Computed values

Calculations on Cd15AlGe15BiAs32 in P1, triclinic with HSEsol yield a volume per atom of 25.0 Å3/atom.
Calculations on Zr3Ni in Cmcm, orthorhombic with r2SCAN yield a magnetic moment of 0.00 Bohr magnetons per atom.
Calculations on Co2Ni6Be3ZnSi4 in F-43m with r2SCAN yield a bulk modulus B of 210 GPa.
With r2SCAN+rVV10, we obtain for the (10-1) RbKPbSnBr2Cl4 surface in P-1, triclinic an E_surf of 0.26 J m-2.
Calculations on GaVO3 in P-1, triclinic with r2SCAN+U yield an E_f of -2.35 eV per atom.
Calculations on RbBa2PCl2 in P-3m1, trigonal with r2SCAN+rVV10 yield a magnetic moment of 0.00 Bohr magnetons per atom.
Calculations on Ac4TeSeS4 in Pmma, orthorhombic with r2SCAN+rVV10 yield a volume per atom of 32.4 Å3/atom.
Calculations on the (101) surface of monoclinic MnSb2S4 in C2/m with r2SCAN+rVV10 yield an E_surf of 0.37 J m-2.
Calculations on Zn2SiO4-I with r2SCAN+rVV10 yield a bulk modulus B of 139 GPa.
With r2SCAN+D4, we obtain for the (110) Hf2O2N surface in Immm, orthorhombic an E_surf of 2.36 J m-2.
With HSEsol, we obtain for Pb7Al16CrSe16S16 in P2, monoclinic (remark: the magnetic order is undecided) a magnetic moment of 0.07 Bohr magnetons per atom.
With r2SCAN, we obtain for the (210) TiSi2O6 surface in Pbca, orthorhombic an ionization potential (IP) of 7.86 eV.
Calculations on Ta3V3MoSe14 in R3, rhombohedral with r2SCAN+D4 yield an interlayer sliding barrier of 1.31 meV Å⁻².
With r2SCAN, we obtain for Zn2Rh3O8 in R-3m, rhombohedral a volume per atom of 11.3 Å3/atom.
With r2SCAN+rVV10, we obtain for a H interstitial in PbY4Te3 in I4/mmm, tetragonal a H binding energy (one added atom) of -0.18 eV, a change in cell volume induced by one extra hydrogen atom of 4.7 Å3 and a total magnetic moment of the cell with one extra H atom relative to the pristine cell of 0.00 μ_B.
With r2SCAN, we obtain for the (100) ordered OsGa0.5Al1.5 surface in C2, monoclinic an E_surf of 2.23 J m-2.
Calculations on Ba3SrSn4O12 in Pmmm with r2SCANh yield a density of 7.02 g/cm³ and an energy relative to competing phases of 9 meV atom⁻¹.
In experiments on As4S3 (Pnma), the volume is 26.08 Å³/atom (diffraction). Calculations on dimorphite (As4S3) in Pnma, orthorhombic with r2SCAN+rVV10 yield a volume per atom of 26.1 Å3/atom.
With PBEsol against the same mixture relaxed again, we obtain for Mo6NiZn3N2 in P2_1, monoclinic (compare: mixture) an energy above the competing phase assemblage at the GGA-PBEsol level of -2 meV atom⁻¹.
Calculations on CdZn2S3 in Cmc2_1, orthorhombic with HSE06 yield an E_f of -0.90 eV per atom.
With r2SCAN+D4, we obtain for the (0001) Y4Rh3O4(OH)2Se2S2 surface in P-3m1, trigonal a work function of 0.87 eV.
Calculations on SrCaEr6Ir14Si14 in Pmm2, orthorhombic with r2SCAN (remark: 4f moments left out) yield a magnetic moment of 0.00 Bohr magnetons per atom.
Calculations on Sr3AlO4F in I4/mcm, tetragonal with r2SCAN yield a density of 4.86 g/cm³, an energy relative to competing phases of -20 meV atom⁻¹ and an atomisation energy per atom of 5.71 eV per atom.
Calculations on Y2Bi4S9 in C2/m, monoclinic with r2SCAN+rVV10 yield a magnetic moment of 0.00 Bohr magnetons per atom.